First-principles data

Task: estimate the PBEsol result for NaBaVF6 (space group P312) (-0.5% biaxial strain in the (0001) plane).
Answer: largest on-site spin moment 1.797 μB, E(ε) − E(0) 0.378 meV/atom and average in-plane stress (tensile positive) -0.318 GPa

Task: estimate the HSE06 result for MgMnF6 (space group Fm-3m) (AFM ↑↑↓↓).
Answer: largest on-site spin moment 2.830 μB

Q: What does r2SCAN give for Co2IrMoO8 (space group C2/m)?
A: The largest on-site spin moment is 2.710 μB.

Task: estimate the HSE06 result for SrB2MnO6 (space group R-3) (spins 120° spiral).
Answer: largest on-site spin moment 2.953 μB and energy relative to the ferromagnetically initialized state 6.980 meV per Mn atom

Q: What does HSE06 give for NpBr3 (space group P63/m)?
A: The largest on-site spin moment is 3.970 μB.

Task: estimate the LDA+U result for Sc2CuGeO5 (space group P3m1).
Answer: largest on-site spin moment 0.002 μB

Q: What does rev-vdW-DF2 give for OsCl4 (space group Cmmm)?
A: The largest on-site spin moment is 1.273 μB.

Task: estimate the PBEsol result for ε-Fe3N (↑↓↑↓ spin order).
Answer: largest on-site spin moment 1.506 μB and N(E) within ~0.4 eV of EF 1.474 states/eV per atom
In the lab, Fe3N (P6322) shows an ordered moment of 2.2 μB (powder, for Fe, 4.2 K, time-of-flight neutron diffraction).